Computed values

r2SCAN predicts that ordered Hf0.5Ti0.5N in P4/mmm has a formation energy of -1.9 eV per atom.

r2SCAN+rVV10 gives YO in P4/nmm a density of 4.14 g/cm³, an energy above competing phases of 56 meV/atom, a cohesive energy of 6.81 eV/atom and a states at Fermi level of 0.34 per eV per atom.

PBEsol gives Ti2TaMo3Ru in Pnma (compare: mixture) a volume in PBEsol of 15.28 Å³ per atom and a formation energy in PBEsol of -0.312 eV per atom.

r2SCAN predicts that Ga2S3 in Iba2 has a net magnetic moment of 0.0 μB per atom.

r2SCAN gives D022 NbGa3 a volume of 16 Å³ per atom. When NbGa3 (I4/mmm) is measured, the volume is 15.65 Å³/atom (293 K, diffraction).

r2SCAN predicts that WMoCo2B2 in Pmn21 has a formation energy of -0.4 eV per atom.

r2SCAN+rVV10 predicts that a neutral v_{Te} center in ordered Mg0.75Hg0.25Te in I-42m has a change of the net moment by a vacancy of 0.00 μB.

PBEsol gives a neutral v_{O} center in Pb3CuRu4O14 in R-3m (under oxygen-rich conditions) a formation energy of 0.8 eV.

r2SCAN gives the (112) face of Li2HgGaAlS5 in C2 a surface energy of 0.5 J/m².

r2SCAN+rVV10 gives Ti2Te3 in R-3 a density of 6.32 g/cm³, an energy above competing phases of 4 meV/atom, a cohesive energy of 4.33 eV/atom and a states at Fermi level of 0.49 per eV per atom.

r2SCAN+rVV10 predicts that Mg6TiSe8 in Fm-3m has a formation energy of -1.4 eV per atom.

r2SCAN predicts that LaY7O12 in C2/c has a formation energy of -3.8 eV per atom.